First-principles data

hcp aluminum (P6_3/mmc); r²SCAN; volume: 16.0 Å³ per atom [experimental value: Al (Fm-3m): volume = 16.41 Å³/atom (diffraction)]